{"compound": "HfPtSi", "space_group": "F-43m", "method": "vdW-DF-C09", "electron effective mass [electron masses]": 1.02}
{"compound": "cadmium telluride", "system": "at 1.5 GPa", "method": "r²SCAN", "electron effective mass [electron masses]": 0.09, "observed": "CdTe (F-43m) at ambient pressure: electron mass = 0.11 m_e (298 K)"}
{"compound": "InBN2", "space_group": "P-4m2", "method": "PBEsol", "electron effective mass [electron masses]": 0.16}
{"compound": "ordered In0.5Sc0.5N", "space_group": "P3m1", "method": "PBE", "electron effective mass [electron masses]": 0.21}
{"compound": "ordered Ga0.5Al0.5P", "space_group": "P3m1", "method": "PBEsol", "electron effective mass [electron masses]": 0.28}
{"compound": "In2AlN3", "space_group": "P-3m1", "system": "+2.4% uniaxial strain along [0001], other dimensions held", "method": "PBEsol", "electron effective mass [electron masses]": 0.12}
{"compound": "tetragonal silicon disulfide", "system": "on the lattice of GeS2", "method": "PBEsol", "electron effective mass [electron masses]": 0.55}
{"compound": "Rb2HgO2", "space_group": "I4/mmm", "method": "PBEsol", "remark": "doubtful", "electron effective mass [electron masses]": 0.75}
{"compound": "Sc2AlN3", "space_group": "I4/mmm", "system": "+3% uniaxial strain along [001]", "method": "TASK", "electron effective mass [electron masses]": 0.27}
{"compound": "lanthanum oxychloride", "space_group": "P4/nmm", "system": "at 3 GPa", "method": "PBEsol", "electron effective mass [electron masses]": 0.64}
{"compound": "cubic zinc indium sulfide", "space_group": "Fd-3m", "method": "PBEsol", "electron effective mass [electron masses]": 0.12}
{"compound": "2H-silicon carbide", "method": "PBE", "electron effective mass [electron masses]": 0.36, "observed": "SiC (α, wurtzite, P63mc): electron mass = 0.6 m_e"}
{"compound": "2H-tin disulfide", "space_group": "P-3m1", "system": "-2% biaxial strain in the (0001) plane", "method": "PBE+D3", "electron effective mass [electron masses]": 0.37}
{"compound": "w-BN", "space_group": "P63mc", "system": "+1.6% biaxial strain in the (11-20) plane", "method": "PBE+D2", "electron effective mass [electron masses]": 0.43}
{"compound": "barium fluoride", "space_group": "Fm-3m", "system": "on the lattice of PbF2", "method": "PBE", "electron effective mass [electron masses]": 0.48}
{"compound": "cubic boron arsenide", "system": "at 12 GPa", "method": "PBE+D3(BJ)", "electron effective mass [electron masses]": 0.29}
{"compound": "TiSiC2", "space_group": "P-4m2", "system": "+2% biaxial strain in the (110) plane", "method": "PBEsol", "remark": "doubtful: the gap is so narrow that the bands may be inverted", "electron effective mass [electron masses]": 0.47}
{"compound": "half-Heusler HfPdSn", "space_group": "F-43m", "method": "LDA", "electron effective mass [electron masses]": 0.50}
{"compound": "ordered Mg0.5Hg0.5S", "space_group": "P-4m2", "method": "PBEsol", "electron effective mass [electron masses]": 0.15}
{"compound": "zinc oxide", "system": "at 2.5 GPa", "method": "PBEsol", "electron effective mass [electron masses]": 0.13, "observed": "ZnO (P63mc) at ambient pressure: electron mass = 0.24 mₑ"}
{"compound": "K4Cl3F", "space_group": "Pm-3m", "method": "LDA", "electron effective mass [electron masses]": 0.46}
{"compound": "NaAsCO", "space_group": "R3m", "method": "PBEsol", "electron effective mass [electron masses]": 0.63}
{"compound": "LiBeSb", "space_group": "P4/nmm", "method": "rSCAN", "remark": "doubtful", "electron effective mass [electron masses]": 0.60}
{"compound": "β-cristobalite SiO2", "space_group": "I-42d", "system": "+2% biaxial strain in the (001) plane, other dimensions held", "method": "PBEsol", "electron effective mass [electron masses]": 0.56, "observed": "SiO2 (amorphous): electron mass = 0.5 m_e (film, tunnelling effective mass, thermally grown thin oxide, Fowler-Nordheim tunnelling)"}
{"compound": "beryllium telluride", "space_group": "F-43m", "system": "-1% uniaxial strain along [111]", "method": "PBE+SOC", "electron effective mass [electron masses]": 0.36}
{"compound": "ordered NbFeSb0.5As0.5", "space_group": "P-4m2", "method": "LDA", "electron effective mass [electron masses]": 0.28}
{"compound": "zinc-blende Si0.5Ge0.5", "space_group": "F-43m", "system": "at 0.5 GPa", "method": "PBEsol", "electron effective mass [electron masses]": 0.27}
{"compound": "KYSe2", "space_group": "R-3m", "method": "WC", "electron effective mass [electron masses]": 0.51}
{"compound": "magnesium germanium nitride", "space_group": "R-3m", "system": "+3% biaxial strain in the (0001) plane, other dimensions held", "method": "GLLB-SC", "electron effective mass [electron masses]": 0.21}
{"compound": "GaAl2P2As", "space_group": "I-4m2", "method": "revPBE", "remark": "doubtful", "electron effective mass [electron masses]": 0.35}
{"compound": "GaAl2P2N", "space_group": "I-4m2", "method": "rSCAN", "electron effective mass [electron masses]": 0.16}
{"compound": "NaNCO", "space_group": "R3m", "method": "SCAN", "electron effective mass [electron masses]": 0.62}